Simulation summary

r²SCAN+D3(BJ) run on TaRbSCl₄ [C2, No. 5] finished: theoretical density = 3.805 g/cm³, mean nearest-neighbour distance = 2.458 Å, a-axis lattice constant = 11.30 Å, lattice constant b = 5.282 Å, lattice parameter c = 6.974 Å, conventional unit-cell parameter β = 112.7 °
r2SCAN meta-GGA run on AuCs₄IBrCl [P2/m, No. 10] finished: theoretical density = 4.069 g/cm³, mean nearest-neighbour distance = 3.601 Å, a-axis lattice constant = 8.983 Å, lattice constant b = 5.181 Å, lattice parameter c = 9.022 Å, conventional unit-cell parameter β = 109.3 °
r2SCAN meta-GGA run on ordered AlP₀.₇₅Sb₀.₂₅ [I-42m, No. 121] finished: theoretical density = 2.983 g/cm³, mean nearest-neighbour distance = 2.409 Å, a-axis lattice constant = 5.648 Å, lattice parameter c = 11.26 Å, mean Al-site bond distance (CN = 4) = 2.447 Å
r2SCAN meta-GGA run on RhRuHf₂ [Fm-3m, No. 225] finished: theoretical density = 13.70 g/cm³, mean nearest-neighbour distance = 2.806 Å, a-axis lattice constant = 6.480 Å, mean Hf-site bond distance (CN = 8) = 2.806 Å
r2SCAN meta-GGA run on K2RbPS4 [I-42m] finished: theoretical density = 2.141 g/cm³, mean nearest-neighbour distance = 2.484 Å, a-axis lattice constant = 7.774 Å, lattice parameter c = 8.286 Å, mean K-site bond distance (CN = 4) = 3.082 Å
r2SCAN meta-GGA run on TiMoSi4 [C2/m] finished: theoretical density = 5.177 g/cm³, mean nearest-neighbour distance = 2.614 Å, a-axis lattice constant = 8.606 Å, lattice constant b = 3.168 Å, lattice parameter c = 6.505 Å, conventional unit-cell parameter β = 112.1 °
r2SCAN meta-GGA run on SnAuLa [P6₃/mmc, No. 194] finished: theoretical density = 9.346 g/cm³, mean nearest-neighbour distance = 2.961 Å, a-axis lattice constant = 4.716 Å, lattice parameter c = 8.385 Å, mean La-site bond distance (CN = 12) = 3.436 Å
r2SCAN meta-GGA run on HfSnK₂Te₂Se₂ [P2/m, No. 10] finished: theoretical density = 5.176 g/cm³, mean nearest-neighbour distance = 2.980 Å, a-axis lattice constant = 7.632 Å, lattice constant b = 4.179 Å, lattice parameter c = 8.197 Å, conventional unit-cell parameter β = 104.7 °
r2SCAN meta-GGA run on AlCr₃ [Pm-3n, No. 223] finished: theoretical density = 6.399 g/cm³, mean nearest-neighbour distance = 2.348 Å, a-axis lattice constant = 4.562 Å, mean Al-site bond distance (CN = 12) = 2.550 Å
HSE06 hybrid DFT run on Y₃Sc₅N₈ [P4mm, No. 99] finished: theoretical density = 4.966 g/cm³, mean nearest-neighbour distance = 2.234 Å, a-axis lattice constant = 4.666 Å, lattice parameter c = 9.269 Å, mean Y-site bond distance (CN = 6) = 2.363 Å
r2SCAN meta-GGA run on Al₂PtRu₂Ti [Cmmm, No. 65] finished: theoretical density = 9.925 g/cm³, mean nearest-neighbour distance = 2.591 Å, a-axis lattice constant = 4.280 Å, lattice constant b = 12.52 Å, lattice parameter c = 3.117 Å, mean Pt-site bond distance (CN = 8) = 2.650 Å
r2SCAN meta-GGA run on Ni₂TiGe [P6₃/mmc, No. 194] finished: theoretical density = 7.650 g/cm³, mean nearest-neighbour distance = 2.425 Å, a-axis lattice constant = 3.947 Å, lattice parameter c = 7.656 Å, mean Ti-site bond distance (CN = 8) = 2.594 Å
r2SCAN meta-GGA run on CdAlAsSe [R3m] finished: theoretical density = 4.793 g/cm³, mean nearest-neighbour distance = 2.482 Å, a-axis lattice constant = 4.120 Å, lattice parameter c = 20.74 Å, mean Cd-site bond distance (CN = 4) = 2.638 Å
r²SCAN+D3(BJ) run on In₂Y₂SeS₅ [Cm, No. 8] finished: theoretical density = 4.149 g/cm³, mean nearest-neighbour distance = 2.538 Å, a-axis lattice constant = 19.73 Å, lattice constant b = 4.025 Å, lattice parameter c = 6.968 Å, conventional unit-cell parameter β = 110.7 °
r2SCAN meta-GGA run on CrHgF₆ [R-3, No. 148] finished: theoretical density = 5.630 g/cm³, mean nearest-neighbour distance = 1.886 Å, a-axis lattice constant = 5.125 Å, lattice parameter c = 14.26 Å, mean Hg-site bond distance (CN = 6) = 2.305 Å [experiment: a = 5.128, c = 14.265 Å (diffraction)]
r2SCAN meta-GGA run on Cd₂Ge₂P₃Sb [C2, No. 5] finished: theoretical density = 4.956 g/cm³, mean nearest-neighbour distance = 2.432 Å, a-axis lattice constant = 12.54 Å, lattice constant b = 5.875 Å, lattice parameter c = 5.973 Å, conventional unit-cell parameter β = 117.1 °
r²SCAN+rVV10 run on SnGeMoSiO₆ [R3, No. 146] finished: theoretical density = 4.903 g/cm³, mean nearest-neighbour distance = 1.864 Å, a-axis lattice constant = 4.955 Å, lattice parameter c = 19.66 Å, average distance d_avg from Sn to the 3 nearest atoms = 2.158 Å, average distance d_avg from Ge to the 3 nearest atoms = 1.953 Å
r2SCAN meta-GGA run on Sn₂AuCu₂ [P3m1, No. 156] finished: theoretical density = 10.04 g/cm³, mean nearest-neighbour distance = 2.628 Å, a-axis lattice constant = 4.467 Å, lattice parameter c = 5.372 Å, mean Cu-site bond distance (CN = 11) = 2.810 Å
DFT (PBEsol) run on V₂Ta₃N₅ [P-6m2, No. 187] finished: theoretical density = 12.12 g/cm³, mean nearest-neighbour distance = 2.144 Å, a-axis lattice constant = 2.857 Å, lattice parameter c = 13.86 Å, mean V-site bond distance (CN = 6) = 2.098 Å
r2SCAN meta-GGA run on Rh₂CoY₂Ge [C2/m, No. 12] finished: theoretical density = 8.410 g/cm³, mean nearest-neighbour distance = 2.630 Å, a-axis lattice constant = 8.592 Å, lattice constant b = 5.561 Å, lattice parameter c = 4.904 Å, conventional unit-cell parameter β = 119.7 °
r2SCAN meta-GGA run on Ca₂BaS₃ [Immm, No. 71] finished: theoretical density = 3.268 g/cm³, mean nearest-neighbour distance = 2.878 Å, a-axis lattice constant = 4.170 Å, lattice constant b = 6.039 Å, lattice parameter c = 12.66 Å, mean Ca-site bond distance (CN = 6) = 2.939 Å
r2SCAN meta-GGA run on PdZnSrGe₂ [I-4m2, No. 119] finished: theoretical density = 6.799 g/cm³, mean nearest-neighbour distance = 2.708 Å, a-axis lattice constant = 4.313 Å, lattice parameter c = 10.63 Å, mean Zn-site bond distance (CN = 4) = 2.558 Å
r2SCAN meta-GGA run on Zn₄MgAg [P-6, No. 174] finished: theoretical density = 7.035 g/cm³, mean nearest-neighbour distance = 2.726 Å, a-axis lattice constant = 4.934 Å, lattice parameter c = 4.407 Å, average distance d_avg from Zn to the 12 nearest atoms = 2.796 Å, average distance d_avg from Mg to the 12 nearest atoms = 2.841 Å
r2SCAN meta-GGA run on Mg7CdO8 [R-3m] finished: theoretical density = 4.385 g/cm³, mean nearest-neighbour distance = 2.119 Å, a-axis lattice constant = 3.006 Å, lattice parameter c = 59.60 Å, mean Cd-site bond distance (CN = 6) = 2.320 Å